Simulation summary

Sc3Y2GaN6 [No. 156] (with the lattice vectors of Sc3In2GaN6) was studied in r2SCAN+D3(BJ) (remark: without LO-TO splitting), where its highest-frequency Γ mode without LO–TO splitting equals 719 cm^-1.
LiTlGeF6 [P312] was studied in PET-OMat-S (machine-learned potential) (remark: without LO-TO splitting), where its highest-frequency Γ mode without LO–TO splitting equals 559 cm^-1.
Sn3SiGe4 [Pmm2] was studied in GFN1-xTB (tight binding) (remark: without LO-TO splitting), where its highest-frequency Γ mode without LO–TO splitting equals 351 cm^-1.
L12 TiIr3 [No. 221] (at 5 GPa) was studied in DFT (PBEsol) (remark: without LO-TO splitting), where its highest-frequency Γ mode without LO–TO splitting equals 227 cm^-1.
Within PET-OMAD-S (machine-learned potential), Sr2PdPtCd6 [No. 38] (remark: without LO-TO splitting) is found to have a highest-frequency Γ mode without LO–TO splitting of 175 cm^-1.
cubic InN (-4.5% isotropic strain within the (110) plane) was studied in DFT (PBEsol) (remark: without LO-TO splitting), where its highest-frequency Γ mode without LO–TO splitting equals 495 cm^-1. In experiments on InN (F-43m), the highest zone-centre phonon is 457 cm⁻¹ (film, Raman scattering).
chalcopyrite AgGaSe2 [I-42d] was studied in PET-MAD-S 1.6 (machine-learned potential) (remark: without LO-TO splitting), where its highest-frequency Γ mode without LO–TO splitting equals 232 cm^-1. Experimentally, it has a highest zone-centre phonon of 254.8 cm⁻¹ (Raman scattering).
Within DFT (PBEsol), HfFeGa5 [P4/mmm] (remark: without LO-TO splitting) is found to have a highest-frequency Γ mode without LO–TO splitting of 303 cm^-1.